DFT results

crystal & space group & system & measured & functional & remark & result \\
\hline
V2ZnTe4 & C2/m, #12 & - & - & DFT-HSE06 & - & electronic DOS in a window of about ±0.2 eV centered on the Fermi energy 0.083 states/eV per atom; spin polarization around the Fermi energy 57.80 %; maximum spin magnetic moment on a single atom 2.260 Bohr magnetons \\
cubic SnTe & - & (111) biaxial strain, ε∥ = +2%, ε⊥ = 0 & unstrained SnTe (Fm-3m): band gap = 0.2 eV & N12 & - & computed band-gap energy 0.00 eV \\
IrHfLiGe & F-43m, #216 & - & - & BEEF-vdW & without LO-TO splitting & highest Γ-point phonon frequency 433 cm^-1 \\
α-SeO2 & - & (001) biaxial strain, ε∥ = -3%, ε⊥ = 0 & - & rVV10 & - & total energy per atom referenced to zero strain 6.047 meV atom⁻¹; average in-plane normal stress (+ tensile, − compressive) -2.362 GPa \\